Simulation summary

According to r2SCAN, Ta2WMoP4 [P-6m2] has a unit-cell parameter a of 3.272 Å and a cell parameter along the c axis of 13.01 Å. According to HSE06, KAlSTe [I212121] has a unit-cell parameter a of 6.934 Å, a lattice parameter b of 7.462 Å, a cell parameter along the c axis of 9.614 Å, a ρ of 3.014 g/cc, a mean nearest-neighbor separation of 2.605 Å and a mean separation ⟨d⟩ between sulfur and its 2 closest neighbors of 2.267 Å. According to r2SCAN, Mg2OS [Pmmn] has a unit-cell parameter a of 3.526 Å, a lattice parameter b of 3.994 Å and a cell parameter along the c axis of 7.872 Å. According to r2SCAN, bismuth replacing molybdenum in HfMoO4 [I4_1/amd] (1-in-4 replacement) has a unit-cell parameter a of 5.055 Å, a cell parameter along the c axis of 10.13 Å, an average distance from the impurity site to the 8 nearest atoms of 2.335 Å and a volume change per atom of 3.864 %. At the HSE06 level, monoclinic ZrO2 [P21/c] shows a unit-cell parameter a of 5.150 Å, a lattice parameter b of 5.198 Å and a cell parameter along the c axis of 5.323 Å. In experiments on it, a = 5.151, b = 5.212, c = 5.317 Å (high-resolution neutron powder diffraction, on the paper's own axes). At the r2SCAN level, SrNiAl2 [Cmcm] shows a unit-cell parameter a of 4.115 Å, a lattice parameter b of 11.34 Å and a cell parameter along the c axis of 7.159 Å. According to r²SCAN+D3(BJ), phosphorus replacing tellurium (site 2 of 4) in AsTe2 [P2_1] (1-in-24 replacement) has a unit-cell parameter a of 4.405 Å, a lattice parameter b of 11.26 Å, a cell parameter along the c axis of 7.585 Å, an average distance from the impurity site to the 2 nearest atoms of 2.362 Å and a volume change per atom of -1.969 %. At the PBEsol level, Li6CuB4O10 [P1] shows a unit-cell parameter a of 4.811 Å, a lattice parameter b of 6.424 Å and a cell parameter along the c axis of 7.156 Å. At the r2SCAN level, tin replacing molybdenum in rocksaline MgMoN2 (1-in-8 replacement) shows a unit-cell parameter a of 2.943 Å, a cell parameter along the c axis of 10.52 Å, an average distance from the impurity site to the 6 nearest atoms of 2.178 Å and a volume change per atom of 2.242 %. According to PBEsol, nitrogen replacing oxygen (site 1 of 2) in Sr2MnAsO6 [I4/m] (1-in-24 replacement) has a unit-cell parameter a of 5.401 Å, a cell parameter along the c axis of 7.634 Å, an average distance from the impurity site to the 2 nearest atoms of 1.823 Å and a volume change per atom of -0.757 %. According to r2SCAN, Hf2TaWSi2 [Pmn2_1] has a unit-cell parameter a of 3.534 Å, a lattice parameter b of 6.924 Å, a cell parameter along the c axis of 8.297 Å, a ρ of 12.72 g/cc, a mean nearest-neighbor separation of 2.607 Å and a mean separation ⟨d⟩ between hafnium and its 4 closest neighbors of 2.744 Å. At the r2SCAN level, arsenic replacing oxygen (1-fold site) in tetragonal PbTiO3 [P4mm] (1-in-18 replacement) (remark: doubtful) shows a unit-cell parameter a of 3.829 Å, a cell parameter along the c axis of 4.851 Å and a volume change per atom of 7.393 %. At the HSE06 level, titanium replacing silicon (site 1 of 2) in 4H-SiC (2.78% Ti substitution) shows a unit-cell parameter a of 3.082 Å, a cell parameter along the c axis of 10.07 Å, an average distance from the impurity site to the 4 nearest atoms of 1.996 Å and a volume change per atom of 0.707 %. According to PBEsol, nickel replacing iron in fct FePt (1-in-16 replacement) has a unit-cell parameter a of 2.690 Å, a cell parameter along the c axis of 3.704 Å, an average distance from the impurity site to the 12 nearest atoms of 2.662 Å and a volume change per atom of -0.216 %. At the HSE06 level, LiRaFeF6 [P312] shows a unit-cell parameter a of 5.331 Å, a cell parameter along the c axis of 5.697 Å, a ρ of 4.769 g/cc, a mean nearest-neighbor separation of 2.036 Å and a minimum nearest-neighbour distance of 1.940 Å. According to r2SCAN, Ag4Zn2Al [Cmmm] has a unit-cell parameter a of 6.908 Å, a lattice parameter b of 8.268 Å and a cell parameter along the c axis of 4.157 Å. At the r2SCAN level, indium replacing tin in SnGe11 [Cm] (1-in-4 replacement) shows a unit-cell parameter a of 17.79 Å, a lattice parameter b of 4.048 Å, a cell parameter along the c axis of 8.145 Å, an average distance from the impurity site to the 4 nearest atoms of 2.578 Å and a volume change per atom of -0.100 %. According to r2SCAN, ScRhAu2 [I-4m2] has a unit-cell parameter a of 4.078 Å, a cell parameter along the c axis of 8.049 Å, a ρ of 13.44 g/cc, a mean nearest-neighbor separation of 2.865 Å and a minimum nearest-neighbour distance of 2.865 Å. At the r2SCAN level, gold replacing silver in LaAg3Al2 [P6/mmm] (11.1% Au substitution) shows a unit-cell parameter a of 5.766 Å, a cell parameter along the c axis of 4.231 Å, an average distance from the impurity site to the 8 nearest atoms of 2.768 Å and a volume change per atom of -0.116 %. At the HSE06 level, zinc replacing magnesium (4-fold site) in Mg3BN3 [P6_3/mmc] (16.7% Zn substitution) shows a unit-cell parameter a of 3.524 Å, a cell parameter along the c axis of 15.95 Å, an average distance from the impurity site to the 4 nearest atoms of 2.089 Å and a volume change per atom of -0.935 %. At the r2SCAN level, nitrogen replacing oxygen in tetragonal YOCl (1-in-8 replacement) shows a unit-cell parameter a of 3.945 Å, a cell parameter along the c axis of 6.564 Å, an average distance from the impurity site to the 4 nearest atoms of 2.292 Å and a volume change per atom of 0.759 %. According to r2SCAN, Y8GaTe4S3 [R-3m] has a unit-cell parameter a of 8.241 Å and a cell parameter along the c axis of 21.05 Å. According to r2SCAN, gallium replacing tin (site 1 of 3) in CaNb6Sn6 [P6/mmm] (1-in-12 replacement) has a unit-cell parameter a of 5.778 Å, a cell parameter along the c axis of 9.676 Å, an average distance from the impurity site to the 6 nearest atoms of 2.889 Å and a volume change per atom of -0.851 %. At the r2SCAN level, K substituting for Sr (3-fold site) in Sr2Ag [C2/m] (1 in 24) shows a unit-cell parameter a of 14.31 Å, a lattice parameter b of 4.382 Å, a cell parameter along the c axis of 9.600 Å, an average distance from the impurity site to the 3 nearest atoms of 3.525 Å and a volume change per atom of 0.422 %. At the r2SCAN level, Rh substituting for Ti in tetragonal SrTiO3 [I4/mcm] (1 in 8) shows a unit-cell parameter a of 5.519 Å, a cell parameter along the c axis of 7.867 Å, an average distance from the impurity site to the 6 nearest atoms of 1.980 Å and a volume change per atom of 0.046 %. According to HSE06, Cd8Zn6SeS13 [C2] has a unit-cell parameter a of 5.679 Å, a lattice parameter b of 40.31 Å and a cell parameter along the c axis of 5.679 Å. At the r2SCAN level, Pb5SnS4Se2 [P-3m1] shows a unit-cell parameter a of 4.254 Å, a cell parameter along the c axis of 20.85 Å, a ρ of 7.324 g/cc, a mean nearest-neighbor separation of 2.997 Å and a minimum nearest-neighbour distance of 2.937 Å. At the PBEsol level, V3Mo3B4 [C2] shows a unit-cell parameter a of 8.203 Å, a lattice parameter b of 8.223 Å and a cell parameter along the c axis of 3.079 Å. At the PBEsol level, IrPt2Ni9 [P4/mmm] shows a unit-cell parameter a of 3.591 Å and a cell parameter along the c axis of 10.76 Å. According to r2SCAN, tin replacing gallium (site 1 of 2) in In5Ga2P7 [R3m] (1-in-6 replacement) has a unit-cell parameter a of 4.117 Å, a cell parameter along the c axis of 70.16 Å, an average distance from the impurity site to the 4 nearest atoms of 2.642 Å and a volume change per atom of 1.420 %. At the PBEsol level, β-NiB4O7 shows a unit-cell parameter a of 10.85 Å, a lattice parameter b of 6.313 Å and a cell parameter along the c axis of 5.176 Å. According to HSE06+D3, SiBiTe3 [P-31m] has a unit-cell parameter a of 7.276 Å, a cell parameter along the c axis of 7.384 Å, a ρ of 6.080 g/cc, a mean nearest-neighbor separation of 2.599 Å and an average spacing between adjacent layers of 7.384 Å.